Computed values

B27 TiSi (+2.4% [001] uniaxial strain) was studied in MACE-MPA-0 (machine-learned potential), where its cell volume per atom equals 14.9 A^3/atom.
Ni1 Pt1 Ru2 (P-6m2, No. 187) was studied in WC, where its density of electronic states g(E) within roughly 0.2 eV on either side of the Fermi level equals 1.336 states/eV per atom and its avg. Fermi velocity v_F equals 2.961 10⁵ m/s.
Within revPBE, a 2D slab of Mo1 Se1 Te1 (uniaxial strain ε_yy = +0.75%, y in-plane and ⊥ shortest lattice vector) is found to have a calculated direct band gap of 1.198 eV.
Al2 N4 Sc1 Y1 (Pmm2, No. 25) was studied in PBE, where its calculated direct band gap equals 0.939 eV.
Within PBE+D3(BJ), S1 Se1 Sn1 (C2/m, No. 12) (under uniaxial strain of +2% in the [010] direction, other dimensions fixed) is found to have an elastic strain energy of 2.949 meV/atom and a σ_uniaxial (tensile > 0) of 2.100 GPa.
Ir1 Mo1 O5 (Amm2, No. 38) ((001) biaxial strain, ε = +0.8%) was studied in r²SCAN, where its calculated VBM–CBM gap equals 0.00 eV.
Within PET-OMAD-S (machine-learned potential), Cd1 Te1 (P6_222, No. 180) (remark: without LO-TO splitting) is found to have a highest phonon wavenumber at q = 0 (without LO–TO splitting) of 171 1/cm. When Cd1 Te1 (F-43m) is measured, the highest zone-centre phonon is 141 cm⁻¹ (Raman scattering).
hexagonal Ni2In (P63/mmc) was studied in revPBE (remark: doubtful: the average over energy may be far from the value at the Fermi level itself, and can even change the other way), where its density of electronic states g(E) within roughly 0.2 eV on either side of the Fermi level equals 0.618 states/eV per atom.
ordered W0.25Mo0.75Te2 (P-6m2, No. 187) was studied in HSE06@PBE, where its calculated VBM–CBM gap equals 1.09 eV.
Within revPBE, a 2D slab of Cl2 I2 Mn1 Pb1 is found to have a magnetic moment per atom of 0.83 μB per atom.
Within PBE, a sheet of MoSe2 is found to have an E_vac − E_CBM of 3.88 eV.
SrPbO3 (Pm-3m) was studied in MACE-MPA-0 (machine-learned potential), where its longitudinal sound velocity v_l (polycrystalline) equals 5.100 km/s, its isotropic aggregate V_S equals 2.820 km/s and its Debye temperature (elastic) equals 373.1 K.
Within LDA, a 2D slab of ordered Sn0.5Ge0.5Se0.5Te0.5 (uniaxial strain ε_yy = +0.8%, y in-plane and ⊥ shortest lattice vector) is found to have a calculated VBM–CBM gap of 0.62 eV.
Au1 Sb4 (Ccce, No. 68) was studied in LAK (remark: doubtful), where its density of electronic states g(E) within roughly 0.2 eV on either side of the Fermi level equals 0.390 states/eV per atom.
Within HSE06, ordered Mg0.25Zn0.75Se (Pm-3m, No. 221) is found to have a calculated VBM–CBM gap of 0.00 eV.
SnSi2Ge3 (C222) was studied in HSE06, where its calculated VBM–CBM gap equals 0.87 eV.
Within PBE, wurtzite AlSb (biaxially strained by +2% in the (10-10) plane, cell otherwise fixed) (remark: doubtful) is found to have a static dielectric constant ε_0 of 13.8. As measured, unstrained AlSb (zincblende, F-43m) has a static permittivity of 11.
A 2D slab of Br2 Pb1 was studied in PBE0@PBE, where its E_vac − E_CBM equals 3.65 eV.
Within PET-OMAD-S (machine-learned potential), PbSi5Ge6 (P-4m2) is found to have an E_f of 0.09 eV per atom.
Within revPBE, cubic perovskite BaRuO3 (under uniaxial strain of +2% in the [111] direction, other dimensions fixed) (remark: doubtful) is found to have a magnetic moment per atom of 0.38 μB per atom. Measurements on unstrained BaRuO3 (3C cubic perovskite, Pm-3m) find a saturation moment per atom of 0.16 μB.
ordered Si1.5Ge0.5C (P3m1, No. 156) was studied in PET-OMAD-S (machine-learned potential), where its E_f equals 0.16 eV per atom.
ordered InTe0.375Se0.375S0.25 (Pm, No. 6) ((001) biaxial strain, ε = -1%) was studied in r²SCAN+D3(BJ), where its unit cell dimension a equals 7.009 angstrom, its lattice parameter b equals 4.063 angstrom, its lattice constant c equals 17.29 angstrom, its calculated density equals 5.404 g/cm^3, its mean nearest-neighbour distance equals 2.656 angstrom and its minimum distance from Se to its nearest neighbors equals 2.653 angstrom.
ordered Ge0.4Si0.6 (R3m, No. 160) ((0001) biaxial strain, ε = +1%) was studied in PET-OMat-S (machine-learned potential), where its elastic strain energy equals 2.416 meV/atom and its mean biaxial stress (tension positive) equals 1.753 GPa.
Within mBJ, PbAs2S4 (Pnma) (at 1.5 GPa) is found to have an electron effective mass m* of 0.33 m_0.
Within PBE, ordered Mg0.375Cd0.125Zn0.5O (Pm, No. 6) is found to have a cell volume per atom of 12.8 A^3/atom.
Within PET-OMAD-S (machine-learned potential), ordered In0.5Al0.5Bi (Pmmm, No. 47) (applied [001]–[100] shear of +1.8%) is found to have an elastic strain energy of 0.455 meV/atom and a shear stress τ of 0.311 GPa.
Within rev-vdW-DF2, C3 Ta2 V1 (Immm, No. 71) ((100) biaxial strain, ε = +1.5%) is found to have a density of electronic states g(E) within roughly 0.2 eV on either side of the Fermi level of 0.424 states/eV per atom.
Al2 In1 N6 Sc3 (Amm2, No. 38) was studied in mBJ, where its electron effective mass m* equals 0.45 m_0.
Within PET-OMat-S (machine-learned potential), Ba2LaSbO6 (R-3) (+2% biaxial strain in the (0001) plane) (remark: without LO-TO splitting) is found to have a highest phonon wavenumber at q = 0 (without LO–TO splitting) of 651 1/cm.
Within GW (G₀W₀@LDA), Se1 Te1 W1 (P-6m2, No. 187) (remark: doubtful) is found to have a calculated VBM–CBM gap of 0.96 eV.
B1 Ga1 Sb2 (R3m, No. 160) was studied in r²SCAN, where its E_f equals 0.22 eV per atom.
Within PBE, SnSi5C2 (Cm) (-3% biaxial strain in the (001) plane) is found to have a density of electronic states g(E) within roughly 0.2 eV on either side of the Fermi level of 0.111 states/eV per atom, an elastic strain energy of 21.19 meV/atom and a mean biaxial stress (tension positive) of -6.834 GPa.